Calculated properties

Na3BaLaO4 [P21/m]
functional: DFT-r2SCAN
formation energy from the elements: -2.3 eV/atom

NaSi(CN2)N [Pbca]
functional: DFT-r2SCAN
formation energy from the elements: -0.7 eV/atom

LaPt3Ge2 [P6/mmm]
functional: DFT-r2SCAN
V/N: 19 A^3/atom

ZnAu2I4 [I41/a]
functional: r²SCAN with spin-orbit coupling
r²SCAN spin-splitting energy ΔE at the VBM: 0.000 meV
r2SCAN-calculated Rashba SOC parameter α of the VB edge: 0.00 eV Å
CB-edge spin splitting Δ_c from r2SCAN: 0.000 meV
r2SCAN Rashba coefficient α_R at the CBM: 0.00 eV Å
valley splitting Δ_v of the valence band edge at the r²SCAN level: 0.000 meV

silver selenate [Fddd]
functional: DFT-r2SCAN
formation energy from the elements: -0.5 eV/atom
expt.: formation enthalpy = -420.5 kJ/mol (298 K)

cation-first InAs/AlGaSb2 interface with AlGaSb2 under −1% strain
functional: DFT-PBEsol
magnitude of the barrier strain: 0.219 %

CsTh2Pa2As5 [R-3m]
functional: DFT-PBE
ρ: 8.16 g/cm3
E_compound − E_competing phases: 52 meV/atom
E_coh: 5.24 eV/atom
total DOS at the Fermi energy: 0.90 per eV per atom

SrLaIr [F-43m]
functional: DFT-PBE
formation energy from the elements: -0.4 eV/atom

Ba3Ga2O5Br2(0 0 1) slab [I4/mmm]
functional: HSE06, with the vacuum from r²SCAN+rVV10
ionization energy I from DFT-HSE06: 7.62 eV
depth of the HSE06 conduction band edge below the vacuum level at the most stable surface: 4.94 eV

RbBiF4 [I41/amd]
functional: DFT-r2SCAN
V/N: 17 A^3/atom

KNaMoO4 [Cmcm]
functional: DFT (LDA)
V/N: 16 A^3/atom

NC–Si(O)–NH–Si–Cl dimer on a surface strained by +1%
functional: VASP (PBE, half hole)
N 1s XPS peak shift: -0.94 eV
Si 2p core-level shift of the left atom: 1.51 eV
right-atom Si 2p BE shift: 1.32 eV

GaAs, doped with 10^16.1 cm⁻³ Zn, grown at 750 °C with anion share 0.2 and 10^−1 bar of hydrogen, annealed at 400 °C
functional: VASP (PBEsol)
common logarithm of the number of holes per cubic centimeter: 16.57
E_A − E_V: 0.0212 eV
chemical potential excess over saturation: -1.21 eV

calcium on the hydrogen-terminated, 3-atomic-plane-thick MgS film on (110)-oriented GaP
functional: our DFT code (LDA)
Schottky barrier height for electrons: 1.15 eV
decimal logarithm of the density of states at the middle of the band gap: 12.10 per eV and cm²
ideal work of separation: 1.49 J m-2

ZnTe, doped with 10^16.7 cm⁻³ Cu, grown at 925 °C with anion share 0.79
functional: our DFT code (r²SCAN)
common logarithm of the number of holes per cubic centimeter: 18.92
E_A − E_V: 0.0873 eV
decimal logarithm of the compensation charge density in cm⁻³: 12.03
common logarithm of the solubility per cubic centimeter: 20.52
chemical potential excess over saturation: -1.33 eV

SrSnS2 [P21/c]
functional: r²SCAN+rVV10
formation energy from the elements: -1.5 eV/atom

Y6MoO12 [R-3]
functional: DFT-r2SCAN
V/N: 13 A^3/atom

MgO: MgO with 2 B and 1 H added, and 3 Mg removed, in charge state −2, structure ccf459
functional: our DFT code (PBEsol)
total energy change from the initial state: -2.99 eV

BaNiSn3 [I4mm], (101) surface, no spin
functional: DFT-r2SCAN
surface energy per unit area: 0.7 J m-2

TlSmSe2 [R-3m]
functional: r²SCAN+rVV10
formation energy from the elements: -1.6 eV/atom

BaPtGe [P213]
functional: DFT-r2SCAN
V/N: 26 A^3/atom
expt.: volume = 25.59 Å³/atom (diffraction)

cesium lithium tungstate [F-43m]
functional: DFT-r2SCAN
ρ: 4.26 g/cm3
E_coh: 5.49 eV/atom

ZnAlF5 [C2/c]
functional: DFT-r2SCAN
V/N: 11 A^3/atom

cesium hexafluorostannate [P-3m1]
functional: DFT-HSE06
calculated VBM–CBM gap: 8.1 eV